Computed values

Within r2SCAN, tetragonal CuUAsN (space group P4/nmm) is found to have a magnetization M of 0.27 μB/atom.
rhombohedral ScZn3Na2F12 (space group R-3m) was studied in r2SCAN, where its magnetization M equals 0.03 μB/atom.
Within r2SCAN+rVV10, LiTl3Np2Te6 (space group C2/m) is found to have a magnetization M of 0.00 μB/atom.
Within r2SCAN, tetragonal Mg2EuH6 (space group P4/mmm) is found to have a magnetization M of 0.78 μB/atom.
Within r2SCAN+rVV10, RbAuUSeS2 (space group Cmcm) is found to have a magnetization M of 0.00 μB/atom.
Within r2SCAN+U, hexagonal FeMn3O8 (space group P6_3mc) is found to have a magnetization M of 0.33 μB/atom.
Within r2SCAN, monoclinic Ir3Rh2Fe4 (space group C2/m) is found to have a magnetization M of 0.00 μB/atom.
Within r2SCAN, Mg3ZrFe8 (space group R3m) is found to have a magnetization M of 1.50 μB/atom.
Within r2SCAN, BaRhNbO6 (space group C2) is found to have a magnetization M of 0.00 μB/atom.
Within r2SCAN, orthorhombic Sn2CoSr (space group Cmcm) is found to have a magnetization M of 0.00 μB/atom.
tetragonal Cu4HfY (space group P4/mmm) was studied in r2SCAN, where its magnetization M equals 0.00 μB/atom.
Mn2I5Cl (space group Pm) was studied in r2SCAN+U+rVV10, where its magnetization M equals 0.00 μB/atom.
Within r2SCAN, rhombohedral Cr3InMg2S8 (space group R-3m) is found to have a magnetization M of 0.00 μB/atom.
Within r2SCAN+rVV10, Rb4Y3UTe8 (space group R-3m) is found to have a magnetization M of 0.19 μB/atom.
CuSn(PO4)2 (space group P21/m) was studied in r2SCAN, where its magnetization M equals 0.00 μB/atom.
orthorhombic In2CdMg3Gd2La (space group Amm2) was studied in r2SCAN, where its magnetization M equals 0.00 μB/atom.
Within r2SCAN, ScCr6Si6 (space group P6/mmm) is found to have a magnetization M of 0.00 μB/atom.
orthorhombic Au2Pd3Mn (space group Cmmm) was studied in r2SCAN, where its magnetization M equals 0.81 μB/atom.
Within r2SCAN, Co16Ta6Si7 G phase is found to have a magnetization M of 0.00 μB/atom.
Within r2SCAN+rVV10, SrGdAgSe2S (space group Cmcm) is found to have a magnetization M of 0.00 μB/atom.
When Fe0.25Co0.25Ni0.25Cr0.25 (alloy, Fm-3m) is measured, the saturation moment per atom is 0.24 μB (5 K, SQUID magnetometry). Within r2SCAN, CrFeCoNi (space group Pm) is found to have a magnetization M of 0.34 μB/atom.
Measurements on Fe3K4F12 (R-3m) find a net moment of 0.285 μB/atom (at 10 K, by magnetisation and neutron diffraction, on a powder). monoclinic Fe3K4F12 (space group C2/m) was studied in r2SCAN+U, where its magnetization M equals 0.32 μB/atom.
Within r2SCAN, tetragonal NiMnYGe2 (space group I-4m2) is found to have a magnetization M of 0.82 μB/atom.
Within r2SCAN+rVV10, monoclinic PuK2RbBr6 (space group P2_1/c) is found to have a magnetization M of 0.50 μB/atom.
Within r2SCAN, tetragonal CuPd12Cr3 (space group P4/mmm) is found to have a magnetization M of 0.00 μB/atom.
Cu(BF4)2 (space group C2/m) was studied in r2SCAN+U+rVV10, where its magnetization M equals 0.09 μB/atom.
Within r2SCAN, tetragonal InMg2La9 (space group P4/mmm) is found to have a magnetization M of 0.00 μB/atom.
Within r2SCAN+U, LiCo(SO4)F (space group P-1) is found to have a magnetization M of 0.00 μB/atom.
monoclinic ZnNi3Co (space group P2_1/m) was studied in r2SCAN, where its magnetization M equals 0.65 μB/atom.
rhombohedral AlV2C (space group R-3m) was studied in r2SCAN, where its magnetization M equals 0.00 μB/atom.
triclinic C18H20B2F6MnN12Sb (space group P-1) was studied in r2SCAN+rVV10, where its magnetization M equals 0.03 μB/atom.
Within r2SCAN+U+rVV10, rhombohedral SnMnK2I6 (space group R-3) is found to have a magnetization M of 0.00 μB/atom.